Calculated properties

crystal & space group & case & functional & remark & result & experimental value \\
\hline
Ca$_{4}$PdO$_{6}$ & R-3c & substitutional lanthanum on the calcium site (6-fold site), 1 out of 16 & HSE & - & calculated widest DOS gap near the Fermi level E$_{F}$ 2.142 eV; calculated HOMO-LUMO energy gap ΔE$_{HL}$ 0.445 eV; total magnetization of the cell 1 Bohr magnetons; maximum local spin moment 0.268 Bohr magnetons & - \\
Ba$_{2}$SrIn$_{2}$As$_{4}$ & C2/m & - & GGA-PBEsol & - & a-axis length 16.48 Å; lattice parameter b 4.340 Å; cell parameter along the c axis 7.739 Å; ρ$_{calc}$ 5.647 g/cm3; mean nearest-neighbor separation 2.843 Å; conventional unit-cell parameter β 108.7 ° & - \\
TaCu2Al & P4/mmm & - & r²SCAN & - & mean atomic volume 14 Å3/atom & - \\
Sr$_{2}$ScIr$_{4}$Ge$_{3}$ & P-4m2 & neutral iridium interstitial, 30-atom simulation cell & r2SCAN+SOC & - & density of states N(E) averaged over approximately E$_{F}$ ± 0.4 eV 0.418 states/eV per atom & - \\
AgIBr$_{2}$ & C2/m & - & r²SCAN & - & min. internuclear distance 2.740 Å & - \\
RuRhCr$_{2}$P$_{4}$ & Pm & - & r²SCAN & not the ground state; doubtful: it relaxed to a cell whose proportions differ from the given one's by over 8% & Poisson's ratio ν$_{H}$ in the Hill approximation 0.237; longitudinal acoustic velocity (polycrystalline average) 6.397 km s⁻¹; S-wave velocity of the polycrystalline material 3.753 km s⁻¹; Debye temperature derived from elastic moduli 519.5 K & - \\
W$_{3}$VS$_{4}$Se$_{4}$ & P3m1 & neutral missing sulfur atom (site 2 of 4), 36-atom supercell, referenced to the pure elements & r2SCAN+D3(BJ) & - & formation enthalpy 1.9 eV & - \\
SrCaPb2Te4 & P2/m & - & r2SCAN0 & - & calculated bandgap energy 2.9 eV & - \\
Hf5Te4 & I4/m & Cl substituting for Te, 1 in 12 & r2SCAN+D3(BJ)-ATM & - & energy of substitution 0.5 eV & - \\
BaO$_{2}$ & Pnma & - & GGA-PBEsol & - & ρ$_{calc}$ 4.739 g/cm3; mean nearest-neighbor separation 1.856 Å; a-axis length 7.608 Å; lattice parameter b 5.161 Å; cell parameter along the c axis 6.044 Å; mean interatomic distance between barium and its 8 nearest neighbouring atoms 2.670 Å & BaO2 (tetragonal, I4/mmm): density 5.43 g/cm³ \\
Hf$_{2}$CoNi$_{6}$ & - & (001)-cut slab, film thickness ~12 Å, plane indexed on the ordered lattice, Pd replacing the outermost Ni atoms & HSE & - & total magnetic moment per atom 0.3 μB/atom & - \\
Nb$_{3}$Al$_{2}$C & P4$_{1}$32 & substitutional lead on the niobium site, 1 out of 24 & r²SCAN & - & calculated HOMO-LUMO energy gap ΔE$_{HL}$ 0.000 eV & - \\
Mg$_{2}$LaPt$_{2}$ (100) surface & I4/mmm & 4.1 Å thick film & HSE & doubtful: it includes the strain energy of another functional's geometry & surface energy γ 1.1 J m-2 & - \\
CoNi$_{4}$Cu$_{5}$ (100) surface & C2/m & 12.4 Å thick film & WC & - & total magnetic moment per atom 0.4 μB/atom & - \\
RuPtO4 & P21/c & neutral O vacancy (next to 2 Pt and 1 Ru), 24-atom cell, from the pure elements & MACE-MPA-0 (machine-learned potential) & - & formation enthalpy 2.5 eV & - \\
TiPd$_{4}$Al$_{3}$ & R-3m & neutral missing aluminum atom (site 2 of 2), 32-atom supercell, referenced to the pure elements & GGA-PBEsol & - & formation enthalpy 2.2 eV & - \\
ZrTi$_{5}$C$_{6}$ & C2/m & - & HSE & - & density of states N(E) averaged over approximately E$_{F}$ ± 0.4 eV 0.100 states/eV per atom & - \\
AlN & F-43m & substitutional chromium on the aluminum site, 1 out of 27 & GGA-PBEsol & - & total magnetization of the cell 3 Bohr magnetons; maximum local spin moment 2.384 Bohr magnetons & - \\
Cu10Sn3 & P63/m & Ge substituting for Sn, 1 in 6 & HSE & doubtful: it includes the strain energy of another functional's geometry & energy of substitution 0.3 eV & - \\
Cd5ZnS5Te & Cm & - & DFT-LDA & - & calculated widest DOS gap near the Fermi level E$_{F}$ 0.247 eV; calculated HOMO-LUMO energy gap ΔE$_{HL}$ 0.247 eV & - \\
Cd4Zn3S6Se & R3m & neutral Cd vacancy (site 1 of 4), 42-atom cell, from the pure elements & DFT-LDA & doubtful: it includes the strain energy of another functional's geometry & formation enthalpy 4.0 eV & - \\
Heusler TiCo$_{2}$Sn & Fm-3m & - & SevenNet-l3i5 (machine-learned potential) & - & mean atomic volume 14 Å3/atom & volume 14.02 Å³/atom (diffraction) \\
Ge$_{2}$BiSb$_{3}$Te$_{8}$ & Cm & neutral antimony interstitial, 42-atom supercell, referenced to the pure elements & rVV10 & - & formation enthalpy 2.2 eV & - \\
ZnInPSe & R3m & - & GW (G0W0 from PBEsol) & - & calculated bandgap energy 1.5 eV & - \\
Cs$_{2}$KRhCl$_{6}$ & Fm-3m & - & r2SCAN+SOC & doubtful: it includes the strain energy of another functional's geometry & formation energy from the elements -1.8 eV per atom & - \\
PbSnS2 & R-3m & neutral Sn vacancy, 32-atom cell & r²SCAN & - & average outward relaxation of the first-neighbor shell around the defect 0.192 Å; maximum host-atom displacement 0.306 Å & - \\
Sn$_{2}$SiS$_{4}$ & Cm & - & GGA-PBEsol & doubtful: it relaxed to a cell whose proportions differ from the given one's by over 8% & formation energy from the elements -0.5 eV per atom & - \\
In2S3 & Cc & - & PET-OMat-S+D3(BJ) (machine-learned potential) & - & mean atomic volume 25 Å3/atom & In2S3 (R-3c): volume 21.83 Å³/atom (diffraction) \\
Hf2Zr3Sb3 & P63/mcm & neutral Sb interstitial, 32-atom cell & r²SCAN & - & density of states N(E) averaged over approximately E$_{F}$ ± 0.4 eV 0.642 states/eV per atom & - \\
Cr2Ni9Sn & P4/mmm & neutral Ni vacancy (site 4 of 4), 48-atom cell & GGA-PBEsol & - & density of states N(E) averaged over approximately E$_{F}$ ± 0.4 eV 1.115 states/eV per atom; degree of spin polarisation around E$_{F}$ 50.99 %; total magnetization of the cell 16.04 Bohr magnetons; maximum local spin moment 2.075 Bohr magnetons & - \\
Ca$_{2}$Mn$_{2}$VO$_{8}$ & C2 & - & r2SCAN+rVV10 & doubtful: it includes the strain energy of another functional's geometry & Ca$_{2}$V$_{3}$O$_{8}$–Ca$_{2}$Mn$_{3}$O$_{8}$ mixing energy (C2/m endmembers as reference) -17.05 meV/atom & - \\
tetragonal perovskite KNbO$_{3}$ & - & substitutional hafnium on the niobium site, 1 out of 6 & GGA-PBEsol & - & a-axis length 4.007 Å; cell parameter along the c axis 4.038 Å; average distance from the impurity site to the 6 nearest atoms 2.075 Å; volumetric strain based on volume per atom 1.162 % & - \\